Simulation summary

LaSbS2Br2 (space group #14) by PBE0 → average volume per atom 30.6 Å3/atom; vs expt.: volume = 28.48 Å³/atom (diffraction)
NaAsS2 (space group #14) by rVV10 → average volume per atom 23.2 Å3/atom; vs expt.: volume = 23.13 Å³/atom (diffraction)